{"compound": "Nb2SiSe2", "space_group": "R-3m", "method": "r2SCAN+D3(BJ)", "volume [Å³ per atom]": 20.0}
{"compound": "orthorhombic BeTl2GeTe4", "space_group": "Fmm2, no. 42", "method": "r²SCAN", "energy relative to the I-42m order with 100% unlike pairs [meV/atom]": 19.79}
{"compound": "rhombohedral V2TiZr2N5", "space_group": "R3m, no. 160", "system": "uniaxial [0001] strain of -1.5%", "method": "r²SCAN", "mean transverse strain [%]": 0.520}
{"compound": "hexagonal zirconium(IV) telluride", "space_group": "P63mc, no. 186", "method": "r2SCAN+D3(BJ)", "elastic constant C33 [GPa]": 33.82, "elastic constant C44 [GPa]": 8.29, "Poisson's ratio (Hill average)": 0.241}
{"compound": "monoclinic CsPH", "space_group": "C2/m, no. 12", "method": "PBEsol", "hole mass (harmonic mean over directions) [m_e]": 0.504, "shear modulus (Hill average) [GPa]": 6.47, "Young's modulus (Hill average) [GPa]": 16.53, "Poisson's ratio (Hill average)": 0.277, "longitudinal speed of sound in a polycrystal [km/s]": 2.428}
{"compound": "HgTl2PbBr4", "space_group": "C2/m", "method": "r²SCAN", "theoretical band gap [eV]": 2.22}
{"compound": "rhombohedral lithium aluminum disulfide", "space_group": "R-3m, no. 166", "method": "HSE06", "theoretical band gap [eV]": 2.92}
{"compound": "sudburyite (PdSb)", "space_group": "P63/mmc", "method": "PET-MAD-S 1.6 (machine-learned potential)", "shear modulus (Hill average) [GPa]": 21.13, "Young's modulus (Hill average) [GPa]": 58.91, "Poisson's ratio (Hill average)": 0.394, "longitudinal speed of sound in a polycrystal [km/s]": 3.641, "transverse speed of sound in a polycrystal [km/s]": 1.524, "elastic Debye temperature [K]": 186.5}
{"compound": "cubic Rb2LiNiF6", "space_group": "Fm-3m, no. 225", "system": "FM spin arrangement", "method": "AM05", "remark": "doubtful: it includes the strain energy of another functional's geometry", "formation energy [eV per atom]": -2.46}
{"compound": "tetragonal In7P5As2", "space_group": "I-4m2, no. 119", "method": "PET-OMAD-S (machine-learned potential)", "remark": "without LO-TO splitting", "highest zone-center phonon [cm⁻¹]": 321}
{"compound": "trigonal SrHg2P2", "space_group": "P-3m1, no. 164", "method": "HSE06", "remark": "doubtful: it includes the strain energy of another functional's geometry", "formation energy [eV per atom]": -0.43}
{"compound": "tetragonal CaPdAgSn2", "space_group": "I-4m2, no. 119", "method": "r²SCAN", "formation energy [eV per atom]": -0.46}
{"compound": "rhombohedral In4AlP4As", "space_group": "R3m, no. 160", "method": "r²SCAN", "formation energy [eV per atom]": -0.42}
{"compound": "cubic NbGaF3", "space_group": "Pm-3m, no. 221", "method": "LDA (VWN)", "density of states within about 0.2 eV of the Fermi level [states/eV per atom]": 1.213}
{"compound": "C5H4N2O3Se2", "space_group": "P-1", "system": "at 2 GPa", "method": "rVV10", "volume [Å³ per atom]": 10.8}
{"compound": "tetragonal Ca2CoOsO6", "space_group": "I4/m, no. 87", "method": "HSE06", "remark": "doubtful", "magnetic moment [μB per atom]": 0.09, "observed": "Ca2CoOsO6 (P21/c): saturation moment per atom 0.177 μB (powder, 5 K, SQUID hysteresis loop to 5 T)"}
{"compound": "wurtzite-derived Mg2PN3", "system": "+2.4% [010] uniaxial strain, lateral dimensions fixed", "method": "PBEsol", "energy relative to the unstrained cell [meV/atom]": 5.117, "uniaxial stress, positive in tension [GPa]": 6.459}
{"compound": "GdCuO3", "space_group": "R-3c", "method": "HSE06", "magnetic moment [μB per atom]": 1.35}
{"compound": "rhombohedral VRe3Te8", "space_group": "R-3m, no. 166", "system": "at the lattice parameters of VMn3Te8", "method": "r2SCAN+rVV10", "magnetic moment [μB per atom]": 0.34}
{"compound": "cubic AuGeSb", "space_group": "F-43m, no. 216", "system": "uniaxial [110] strain of +2%", "method": "MS2", "density of states within about 0.2 eV of the Fermi level [states/eV per atom]": 0.259, "mean Fermi velocity [10⁵ m/s]": 7.643, "energy relative to the unstrained cell [meV/atom]": 1.231, "uniaxial stress, positive in tension [GPa]": 1.056}
{"compound": "monoclinic TiZr2S5Se", "space_group": "Cm, no. 8", "system": "biaxially strained by -1.5% in the (001) plane", "method": "LDA", "theoretical band gap [eV]": 0.21}
{"compound": "tetragonal NaInS2", "space_group": "I-42d, no. 122", "method": "r2SCAN+rVV10", "hole mass (harmonic mean over directions) [m_e]": 0.704}
{"compound": "orthorhombic Mg5Ag6Pb", "space_group": "Immm, no. 71", "method": "HSE06", "volume [Å³ per atom]": 19.3}
{"compound": "tetragonal PoCl2", "space_group": "P4/mmm, no. 123", "system": "starting from the P4/mmm structure", "method": "PET-MAD-S 1.6 (machine-learned potential)", "lowest optical phonon at the zone centre (negative if imaginary) [cm⁻¹]": 73.20}